cobalt trifluoride (CoF₃) [No. 55] / r²SCAN+U / volume per atom: 13.3 Å^3/atom [lab value: CoF3 (R-3c): volume 12.09 Å³/atom (diffraction)]
siegenite (Ni₂CoS₄) / r2SCAN meta-GGA / maximum local magnetic moment: 1.89 Bohr magnetons / Js: 0.08 T / Fermi-level spin polarization magnitude: 52 %
Na₂PdS₂ [No. 36] / optB86b-vdW / volume per atom: 19.9 Å^3/atom
bridgmanite (magnesium metasilicate) / r2SCAN meta-GGA / mass density: 4.10 g/cc / formation energy ΔEcp relative to the most competing phases: 201 meV per atom / cohesive energy per atom: 5.85 eV/atom [lab value: density 4.1 g/cm³ (perovskite, 298 K, magnesium end-member)]